Calculated properties

monoclinic dicopper tin trisulfide, +2% biaxial strain in the (001) plane, other dimensions held; GGA-PBEsol; energy relative to the unstrained structure: 8.071 meV/atom; average in-plane stress (σxx + σyy)/2 (tensile > 0): 3.361 GPa
indium(III) phosphide, +2.4% biaxial strain in the (110) plane, other dimensions held; GW (G0W0@PBE); theoretical direct gap Eg,dir: 0.540 eV; vs experiment: unstrained InP (zincblende, F-43m): band gap = 1.42 eV
cubic double perovskite barium magnesium tungstate, +1.6% biaxial strain in the (001) plane; CHGNet 0.3.0 (machine-learned potential); volume: 14.1 A^3/atom; vs experiment: unstrained Ba2MgWO6 (Fm-3m): volume = 13.32 Å³/atom (diffraction)
cubic CuCo5S8 [F-43m, no. 216], +0.5% biaxial strain in the (111) plane; PET-OMat-S (machine-learned potential); volume: 14.8 A^3/atom
Heusler Co2MnGa [Fm-3m, no. 225], -0.75% uniaxial strain along [110]; GGA-PBE; net magnetic moment μ: 1.03 Bohr magnetons per atom; vs experiment: unstrained Co2MnGa (L21 full Heusler (Cu2MnAl type), Fm-3m): saturation moment per atom = 1.012 μB (magnetometry)
orthorhombic palladium disulfide [Pbca, no. 61]; r2SCAN+rVV10 (remark: without LO-TO splitting); highest phonon wavenumber at q = 0 (without LO–TO splitting): 476 cm⁻¹; vs experiment: PdS2 (Pbca): highest zone-centre phonon = 482 cm⁻¹ (film, 10 nm, polarized Raman)
triclinic TaNb3P4 [P1, no. 1]; GGA-PBE; lattice parameter a: 3.345 angstrom; b-axis lattice constant: 6.183 angstrom; lattice constant c: 6.676 angstrom; crystal density: 7.595 g cm⁻³; average nearest-neighbor distance: 2.538 angstrom
tetragonal tungsten silicide, -3% uniaxial strain along [100]; GGA-PBEsol (remark: without LO-TO splitting); highest phonon wavenumber at q = 0 (without LO–TO splitting): 444 cm⁻¹; vs experiment: WSi2 (I4/mmm): highest zone-centre phonon = 450 cm⁻¹ (film, Raman scattering)
monoclinic Ga3As2Sb [Pm, no. 6]; PBE+D3(BJ) (remark: doubtful: it includes the strain energy of another functional's geometry); heat of formation: -0.21 eV/atom
MnFeNi2 [Pmmm], +1% biaxial strain in the (100) plane; PET-OMat-S (machine-learned potential); energy relative to the unstrained structure: 1.922 meV/atom; average in-plane stress (σxx + σyy)/2 (tensile > 0): 2.655 GPa
tetragonal manganese(II) selenide [P4/nmm, no. 129], on the lattice of FeSe; rev-vdW-DF2; average nearest-neighbor distance: 2.374 angstrom; average of the 8 shortest interatomic distances from the Mn site: 2.475 angstrom
monoclinic CdMnSeTe [Cm, no. 8], -0.75% uniaxial strain along [100]; HSE; net magnetic moment μ: 0.00 Bohr magnetons per atom